## bcc gold
DFT (PBEsol) results
remark: doubtful
density of states within about 0.2 eV of the Fermi energy: 0.280 states/eV per atom
average Fermi velocity: 14.22 10⁵ m/s

## rock-salt TaC (Fm-3m), -0.75% uniaxial strain along [111]
PET-OMAD-S (machine-learned potential) results
volume: 11 Å³/atom
expt.: unstrained TaC (Fm-3m): volume = 11.04 Å³/atom (diffraction)

## CsRbPb₂I₆ (P4/mmm, tetragonal)
DFT (PBE) results
directional harmonic mean hole mass ⟨1/mh*⟩⁻¹: 0.150 m₀

## stannic oxide (SnO₂), nanosheet
r2SCAN meta-GGA results
remark: without LO-TO splitting
highest Γ-point phonon frequency: 568 cm⁻¹

## SnSiGe2 (P-4m2), +2.4% uniaxial strain along [001]
PET-MAD-S 1.6 (machine-learned potential) results
ΔE vs. the undeformed cell: 3.220 meV per atom
longitudinal stress in uniaxial tension (+) or compression (−): 1.751 GPa

## MoReS₄ (P-6m2, hexagonal)
DFT (PBE) results
remark: doubtful: it includes the strain energy of another functional's geometry
formation energy: -0.6 eV per atom

## Li₂TaSbO₆ (R-3, rhombohedral)
DFT (PBE) results
formation energy: -2.2 eV per atom

## NbAg3 (Pm-3m)
DFT (PBE) results
softest optical mode frequency at q = 0 (negative if unstable): 61.80 cm⁻¹

## cubic Laves phase Be₂Ta, under 9 GPa pressure
r2SCAN meta-GGA results
a-axis lattice constant: 6.405 Å
crystal density: 10.06 g/cm^3
⟨dNN⟩: 2.395 Å
expt.: Be2Ta (C15, Fd-3m) at ambient pressure: a = 6.507 Å; Be2Ta (Fd-3m) at ambient pressure: density = 8.95 g/cm³ (given as specific gravity)

## CrB-type CaSi (Cmcm)
SevenNet-l3i5 (machine-learned potential) results
volume: 24 Å³/atom
expt.: volume = 24.22 Å³/atom (diffraction)

## tantalum(V) oxide (Ta₂O₅) (Pmm2, orthorhombic)
r2SCAN meta-GGA results
CBM effective mass: 0.59 m₀

## In₃BP₂As₂ (Pmm2, orthorhombic)
GFN1-xTB (tight binding) results
remark: without LO-TO splitting
highest Γ-point phonon frequency: 641 cm⁻¹

## Ga₂PAs (P-4m2, tetragonal)
PET-OMAD-S (machine-learned potential) results
softest optical mode frequency at q = 0 (negative if unstable): 64.72 cm⁻¹

## LiAgH₃ (R3c, rhombohedral)
DFT (PBE) results
volume: 10 Å³/atom

## vanadium(IV) telluride (VTe₂), nanosheet, keeping the CrTe₂ lattice
WC results
magnetic moment per atom: 0.3 μB per atom

## GaAlN₂ (P3m1, trigonal), under biaxial strain of +1% in the (11-20) plane
GW (G₀W₀@PBE) results
calculated energy band gap: 4.1 eV